Na4Zn (space group I4/mmm) was studied in PBEsol, where its volume equals 30 Å³/atom.

Within PBEsol, Co3CdN (space group Pm-3m) is found to have a volume of 11 Å³/atom. As measured, it has a volume of 11.34 Å³/atom (diffraction).